Simulation summary

Formula, Space group, System, Functional, Cell volume per atom [Å³ per atom], observed
tetragonal O₂Rh, "P4₂/mnm, #136", -, DFT-LDA, 10.0, -
tetragonal Al₂PSb, "P-4m2, #115", uniaxial [110] strain of +1.2%, DFT (PBEsol), 24.7, -
trigonal AlBaGeH, "P3m1, #156", -, CHGNet 0.3.0+D3(BJ) (machine-learned potential), 20.8, "volume 21.32 Å³/atom (300 K, diffraction)"
tetragonal AgZn₂, "I4/mcm, #140", -, SevenNet-0 (machine-learned potential), 17.3, -
zinc-blende MgTe, -, -, DFT (PBEsol), 33.4, MgTe (P63mc): volume 32.42 Å³/atom (diffraction)
LiCo2Ge, Fm-3m, -, PET-OMat-S (machine-learned potential), 11.0, volume 11.41 Å³/atom (diffraction)
TiSe2, I41/amd, -, r2SCAN meta-GGA, 23.0, TiSe2 (P-3m1): volume 21.80 Å³/atom (diffraction)
cubic BAs, F-43m, -, DFT (PBEsol), 13.6, volume 13.63 Å³/atom (diffraction)
beta-HgS, -, at 1 GPa, Stillinger-Weber (force field), 24.8, HgS (F-43m) at ambient pressure: volume 25.05 Å³/atom (diffraction)
cubic Ag₃Pd, "Pm-3m, #221", -, EAM (force field), 16.3, -
zinc-blende CdTe, F-43m, at 4 GPa, DFT (PBE), 32.8, CdTe (F-43m) at ambient pressure: volume 34.01 Å³/atom (diffraction)
Ti2CN, P4/mmm, -, DFT (PBEsol), 9.6, -
tetragonal NiRuSi₄, "P4/mmm, #123", -, DFT (PBE), 14.3, -
tetragonal CaCu₂Si₂, "I4/mmm, #139", -, r2SCAN meta-GGA, 16.0, volume 16.32 Å³/atom (diffraction)
9R Li, -, -, DFT-LDA, 18.5, "volume 21.06 Å³/atom (20 K, diffraction)"
AlSb, -, uniaxial [110] strain of -1.5%, SevenNet-0 (machine-learned potential), 30.1, unstrained AlSb (F-43m): volume 28.86 Å³/atom (diffraction)